Formula  Space group  Case  measured  Functional  Result
zinc tin bromide ZnSnBr$_{6}$  -  two-dimensional crystal  -  DFT (PBE)  cell parameter a 6.737 Å; mean distance to the closest neighbouring atom 2.650 Å; distance between the outermost atomic planes 3.060 Å
barium copper phosphide BaCuP  P6$_{3}$/mmc  uniaxially strained by -0.5% along [0001]  unstrained BaCuP (P63/mmc): a = 4.239 Å (X-ray diffraction)  DFT-LDA  cell parameter a 4.096 Å; unit-cell parameter c 9.106 Å; theoretical density 5.821 g/cc; mean distance to the closest neighbouring atom 2.670 Å; minimum first-shell distance around Ba 3.282 Å; longest Ba bond length in the first coordination shell 3.282 Å
Nb-Al compound NbAl$_{5}$  P6$_{3}$22  uniaxially strained by -1.6% along [0001]  -  DFT (PBE)  cell parameter a 5.038 Å; unit-cell parameter c 8.905 Å; theoretical density 3.865 g/cc; mean distance to the closest neighbouring atom 2.785 Å; minimum first-shell distance around Al 2.781 Å; longest Al bond length in the first coordination shell 2.954 Å
beta-dimolybdenum nitride  -  biaxial ε$_{∥}$ = -1.2%, (001) plane  unstrained Mo2N (tetragonal, I41/amd): a = 4.21, c = 8.06 Å; unstrained Mo2N (β, tetragonal, I41/amd): density = 9.3 g/cm³  DFT (PBEsol)  cell parameter a 4.165 Å; unit-cell parameter c 8.056 Å; theoretical density 9.786 g/cc; mean distance to the closest neighbouring atom 2.084 Å; minimum first-shell distance around Mo 2.084 Å; longest Mo bond length in the first coordination shell 2.087 Å
TiMoS$_{3}$Se  P3m1  uniaxially strained by -1.5% along [11$\bar{2}$0]  -  PBE+D3(BJ)  cell parameter a 3.248 Å; unit-cell parameter c 12.11 Å; theoretical density 4.836 g/cc; mean distance to the closest neighbouring atom 2.420 Å; minimum first-shell distance around Se 2.538 Å; longest Se bond length in the first coordination shell 2.549 Å
SrCdOS  R3m  at 4 GPa  -  DFT (PBE)  cell parameter a 3.819 Å; unit-cell parameter c 17.85 Å; theoretical density 5.482 g/cc; mean distance to the closest neighbouring atom 2.530 Å; average of the 6 shortest interatomic distances from the Cd site 2.617 Å
TaVS5  Pm  -  -  DFT (PBEsol)  cell parameter a 4.594 Å; unit cell dimension b 4.149 Å; unit-cell parameter c 7.345 Å; theoretical density 4.654 g/cc; mean distance to the closest neighbouring atom 2.282 Å; conventional-cell β 91.47 degrees
scandium gallium oxide ScGa$_{3}$O$_{6}$  Cm  biaxial ε$_{∥}$ = +0.8%, (001) plane  -  DFT (PBEsol)  cell parameter a 11.22 Å; unit cell dimension b 3.073 Å; unit-cell parameter c 6.428 Å; theoretical density 5.461 g/cc; mean distance to the closest neighbouring atom 1.919 Å; minimum first-shell distance around Sc 1.982 Å